PBE gives Ge₄La₃Mn₄Y (#99) an energy of formation of -0.49 eV/atom.

LDA gives wurtzite AlSb an energy of formation of -0.19 eV/atom. Experiment gives AlSb (F-43m) a formation enthalpy of -0.26092 eV/atom (298 K).

PBE predicts that GaN₈Y₇ (#187) (remark: doubtful: it includes the strain energy of another functional's geometry) has an energy of formation of -1.41 eV/atom.

PBEsol gives delafossite AlCuO₂ (#166) an energy of formation of -2.08 eV/atom.

RPBE gives Ge₃N₈Si₃ (#146) (remark: doubtful: it includes the strain energy of another functional's geometry) an energy of formation of -0.22 eV/atom.

PBE+D3 predicts that B₃InP₂Sb₂ (#6) (remark: doubtful: it includes the strain energy of another functional's geometry) has an energy of formation of 0.14 eV/atom.

PBEsol gives CSiZr₂ (#26) an energy of formation of -0.54 eV/atom.

MACE-MPA-0 (machine-learned potential) gives C₂CrTa (#166) an energy of formation of -0.25 eV/atom.

PET-OMAD-S (machine-learned potential) gives a nanosheet of SbScSeTe₂ an energy of formation of -0.72 eV/atom.

PBEsol predicts that CuInO₆Sn₂ (#38) has an energy of formation of -1.11 eV/atom.

PBEsol gives Sr2PdTeO6 (I4/m) an energy of formation of -1.84 eV/atom.

PBEsol gives PbB2SnO6 (R-3) (remark: doubtful: it includes the strain energy of another functional's geometry) an energy of formation of -2.02 eV/atom.

PBEsol predicts that Cd₄Mg₂Se₇Zn (#160) has an energy of formation of -0.75 eV/atom.

PBE gives Cu3SnO (P-4m2) (remark: doubtful) an energy of formation of -0.07 eV/atom.

PBEsol predicts that H₂KLiO₂ (#115) has an energy of formation of -1.27 eV/atom.

PBE+U predicts that NdFeO3 (Pnma) has an energy of formation of -2.82 eV/atom. As measured, it has a formation enthalpy of -1362 kJ/mol (298.15 K).

PBEsol+D3 gives AsGa₄Sb₃ (#38) an energy of formation of -0.15 eV/atom.

PBEsol gives galena (PbS) (started as Pmmn) an energy of formation of -0.55 eV/atom. Measurements on it find a formation enthalpy of -98.3 kJ/mol, or -0.509 eV/atom (rocksalt, 300 K).

rev-vdW-DF2 predicts that HfPtS2Se2 (P2/m) (remark: doubtful: it includes the strain energy of another functional's geometry) has an energy of formation of -0.92 eV/atom.

MACE-MPA-0 (machine-learned potential) gives Se₂Zr (#14) (remark: doubtful: it includes the strain energy of another functional's geometry) an energy of formation of -1.20 eV/atom.

PBEsol predicts that B2 RuV has an energy of formation of -0.22 eV/atom.

TPSS gives Al₂NiRu (#123) (remark: doubtful: it includes the strain energy of another functional's geometry) an energy of formation of -0.69 eV/atom.

PBEsol predicts that Zn4SSeTe2 (Pm) has an energy of formation of -0.51 eV/atom.

PET-OMat-S (machine-learned potential) predicts that AgCu₂I₃ (#119) has an energy of formation of -0.28 eV/atom.